At the PET-OMat-S (machine-learned potential) level, Sn10SSeTe8 (No. 12) shows a shear modulus (Hill average) of 20.02 GPa, a Young's modulus (Hill average) of 50.83 GPa, a Poisson's ratio (Hill average) of 0.270, a longitudinal speed of sound in a polycrystal of 3.230 km/s, a transverse speed of sound in a polycrystal of 1.814 km/s and an elastic Debye temperature of 190.0 K.
At the PET-OMat-S (machine-learned potential) level, MgAu2In (Fm-3m) shows a shear modulus (Hill average) of 16.14 GPa, a Young's modulus (Hill average) of 45.43 GPa, an elastic constant C11 of 90.84 GPa, an elastic constant C12 of 76.95 GPa, an elastic constant C44 of 28.07 GPa and a Poisson's ratio (Hill average) of 0.407.
According to Stillinger-Weber (force field), Hg2STe (No. 122) has a shear modulus (Hill average) of 16.74 GPa, a Young's modulus (Hill average) of 45.35 GPa, an elastic constant C11 of 69.30 GPa, an elastic constant C12 of 45.45 GPa, an elastic constant C13 of 42.70 GPa and an elastic constant C33 of 67.49 GPa.
According to MACE-MPA-0 (machine-learned potential), LaTaO4 (lanthanum tantalate) (No. 141) has a shear modulus (Hill average) of 35.65 GPa, a Young's modulus (Hill average) of 96.66 GPa, an elastic constant C11 of 190.5 GPa, an elastic constant C12 of 51.54 GPa, an elastic constant C13 of 74.99 GPa and an elastic constant C33 of 229.0 GPa.
At the PET-OMat-S (machine-learned potential) level, MnCo3Ni12 (No. 123) shows a shear modulus (Hill average) of 92.82 GPa, a Young's modulus (Hill average) of 238.7 GPa, an elastic constant C11 of 260.4 GPa, an elastic constant C12 of 148.1 GPa, an elastic constant C13 of 148.3 GPa and an elastic constant C33 of 259.9 GPa.
According to EAM (force field), Co2NiCu2 (No. 166) has a shear modulus (Hill average) of 63.54 GPa, a Young's modulus (Hill average) of 166.8 GPa, an elastic constant C11 of 263.3 GPa, an elastic constant C12 of 107.5 GPa, an elastic constant C13 of 80.70 GPa and an elastic constant C33 of 270.6 GPa.
At the PET-MAD-S 1.6 (machine-learned potential) level, Cs3Au2I (No. 15) shows a shear modulus (Hill average) of 5.02 GPa, a Young's modulus (Hill average) of 12.64 GPa, a highest zone-centre vibration of the computed cell of 77.59 cm⁻¹, an energy relative to the Immm order of -0.776 meV/atom, a Poisson's ratio (Hill average) of 0.258 and a longitudinal speed of sound in a polycrystal of 1.749 km/s.
According to SevenNet-l3i5 (machine-learned potential), NbCo6Al5 (No. 65) has a shear modulus (Hill average) of 69.22 GPa, a Young's modulus (Hill average) of 183.5 GPa, a Poisson's ratio (Hill average) of 0.325, a longitudinal speed of sound in a polycrystal of 6.375 km/s, a transverse speed of sound in a polycrystal of 3.244 km/s and an elastic Debye temperature of 469.7 K.
At the Stillinger-Weber (force field) level, Cd2SSe (P3m1) shows a shear modulus (Hill average) of 35.97 GPa, a Young's modulus (Hill average) of 89.22 GPa, an elastic constant C11 of 107.2 GPa, an elastic constant C12 of 34.42 GPa, an elastic constant C13 of 30.07 GPa and an elastic constant C33 of 111.5 GPa.
According to MACE-MPA-0 (machine-learned potential), Sc6GeC (No. 10) has a shear modulus (Hill average) of 17.89 GPa, a Young's modulus (Hill average) of 48.57 GPa, a Poisson's ratio (Hill average) of 0.358, a longitudinal speed of sound in a polycrystal of 4.915 km/s, a transverse speed of sound in a polycrystal of 2.313 km/s and an elastic Debye temperature of 276.6 K.
According to PET-OMat-S (machine-learned potential), SrMg3SiN4 (No. 8) has a shear modulus (Hill average) of 75.62 GPa, a Young's modulus (Hill average) of 184.3 GPa, a Poisson's ratio (Hill average) of 0.219, a longitudinal speed of sound in a polycrystal of 7.751 km/s, a transverse speed of sound in a polycrystal of 4.651 km/s and an elastic Debye temperature of 652.9 K.
At the LDA level, tetragonal TlInSe2 (I4/mcm) shows a shear modulus (Hill average) of 17.32 GPa, a Young's modulus (Hill average) of 44.76 GPa, an elastic constant C11 of 55.23 GPa, an elastic constant C12 of 21.64 GPa and an elastic constant C13 of 22.29 GPa. Experimentally, it has a C11 of 42.11 GPa (single crystal, ultrasonic pulse-echo overlap), a C12 of 12.59 GPa (single crystal, ultrasonic pulse-echo overlap) and a C13 of 8.93 GPa (single crystal, ultrasonic pulse-echo overlap).
At the MACE-MPA-0 (machine-learned potential) level, BaScCoO6 (No. 149) shows a shear modulus (Hill average) of 19.53 GPa, a Young's modulus (Hill average) of 54.68 GPa, an elastic constant C11 of 117.8 GPa, an elastic constant C12 of 88.90 GPa, an elastic constant C13 of 76.78 GPa and an elastic constant C33 of 104.5 GPa.
According to SevenNet-l3i5 (machine-learned potential), NbRu5CuAl5 (No. 119) has a shear modulus (Hill average) of 62.12 GPa, a Young's modulus (Hill average) of 168.1 GPa, an elastic constant C11 of 277.1 GPa, an elastic constant C12 of 137.4 GPa, an elastic constant C13 of 153.6 GPa and an elastic constant C33 of 268.2 GPa.
At the MACE-MPA-0 (machine-learned potential) level, Ti5Te6Se2 (No. 12) shows a shear modulus (Hill average) of 22.90 GPa, a Young's modulus (Hill average) of 57.87 GPa, a Poisson's ratio (Hill average) of 0.264, a longitudinal speed of sound in a polycrystal of 3.498 km/s, a transverse speed of sound in a polycrystal of 1.982 km/s and an elastic Debye temperature of 223.0 K.
According to SevenNet-l3i5 (machine-learned potential), Pb3SiC (No. 8) (remark: doubtful: it relaxed to a cell whose proportions differ from the given one's by over 8%) has a shear modulus (Hill average) of 4.65 GPa, a Young's modulus (Hill average) of 13.10 GPa, a Poisson's ratio (Hill average) of 0.407, a longitudinal speed of sound in a polycrystal of 1.954 km/s, a transverse speed of sound in a polycrystal of 0.773 km/s and an elastic Debye temperature of 85.65 K.